Simulation summary

SevenNet-0 (machine-learned potential) gives AuScO3 in C2/c a lowest optical phonon at the zone centre (negative if imaginary) of 84.07 cm⁻¹.
revTPSS predicts that In2SeS in No. 6 (ε = -3% along [100], all other strain components zero) has a calculated smallest direct gap of 0.863 eV.
PBE+D3(BJ) predicts that In4Se3S in No. 156 (ordering with P3m1 symmetry, 0% of pairs unlike) has a volume of 28.2 Å³ per atom.
PBEsol predicts that KCsTeCl6 in No. 216 has a mean electron mass of 0.65 electron masses.
LDA gives PdCuIn in P3m1 (on the lattice of NiCuIn) a mean distance to the nearest neighbour of 2.528 Å and a mean distance from the Pd site to its 14 nearest neighbours of 2.768 Å.
LDA gives Ca2TiGeN4 in I-4 a hole mass (harmonic mean over directions) of 2.017 m_e.
PET-MAD-S 1.6+D3(BJ) (machine-learned potential) predicts that In3GaSe2S2 in P3m1 (+3% biaxial strain in the (0001) plane) has an energy relative to the unstrained cell of 13.46 meV/atom and a mean in-plane stress, positive in tension of 2.560 GPa.
revPBE gives HfTaC2 in P4/mmm (remark: without LO-TO splitting) a top optical phonon of 625 cm⁻¹.
rev-vdW-DF2 predicts that Lu2MnGeTe5 in P3m1 has an energy of formation of -0.71 eV per atom.
PBE predicts that HfZrNb2O8 in Pm has a density of states within about 0.4 eV of the Fermi level of 0.400 states/eV per atom.
PET-OMAD-S (machine-learned potential) gives ZrHf3O8 in No. 38 ([010], [100] shear strain component = +2.25%) an energy relative to the unstrained cell of 2.958 meV/atom and a shear stress of 3.856 GPa.
MACE-MPA-0+D3(BJ) (machine-learned potential) gives cadmoselite (cadmium selenide) a shear modulus (Hill average) of 11.58 GPa, a Young's modulus (Hill average) of 31.96 GPa, an elastic constant C11 of 59.67 GPa, an elastic constant C12 of 39.03 GPa, an elastic constant C13 of 31.31 GPa and an elastic constant C33 of 75.14 GPa. In the lab, CdSe (P63mc) shows a shear modulus of 15.3 GPa, a Young's modulus of 50 GPa, a C11 of 74.9 GPa (single crystal, 300 K), a C12 of 46.1 GPa, a C13 of 39.3 GPa (hexagonal, point group 6mm, single crystal) and a C33 of 83.6 GPa (hexagonal).
SevenNet-0 (machine-learned potential) predicts that SnGeCO in No. 156 has a lowest optical phonon at the zone centre (negative if imaginary) of 28.55 cm⁻¹.
PBE predicts that SnGd3C in No. 221 (in the unit cell of Gd3AlC) has a net moment of 4.29 μB per atom.
LDA predicts that AlO in F-43m has a density of 3.244 g/cm³, a mean distance to the nearest neighbour of 1.926 Å, a lattice constant a of 4.448 Å and a mean distance from the Al site to its 4 nearest neighbours of 1.926 Å.
revPBE predicts that WNb3C4 in No. 221 (remark: doubtful) has a density of states within about 0.2 eV of the Fermi level of 0.384 states/eV per atom.